Simulation summary

Q: What does B3LYP give for C40 tungsten silicide?
A: The theoretical lowest direct bandgap is 1.567 eV.

Task: estimate the r2SCAN+D3(BJ) result for Sb₂O₃ (diantimony trioxide) (Fd-3m) ((001) biaxial strain, ε = -0.5%).
Answer: theoretical lowest direct bandgap 3.613 eV
As measured, Sb2O3 (Pccn) has an optical gap of 3.32 eV (taking the transition as direct, at an unstated temperature, by diffuse reflectance, on a powder).